Simulation summary

| Compound | Symmetry | System | Functional | Remark | Result | measured |
|---|---|---|---|---|---|---|
| BiSbSeTe2 | - | sheet | r2SCAN+D3(BJ) | doubtful | E$_{vac}$ − E$_{CBM}$ 4.52 eV | - |
| LaY3Al4O12 | Im-3m | - | r2SCAN+D3(BJ)-ATM | - | effective mass of electrons 0.49 m0 | - |
| rhombohedral AlInN$_{2}$ | #160 | - | GGA-PBEsol | - | lattice parameter a 3.298 angstrom; c-axis lattice parameter 16.37 angstrom | - |
| zinc-blende CdTe | F-43m | (110) surface, 7.0 Å film | revPBE | - | valence band maximum below the vacuum level 5.20 eV | ionisation energy 5.8 eV ((110) face) |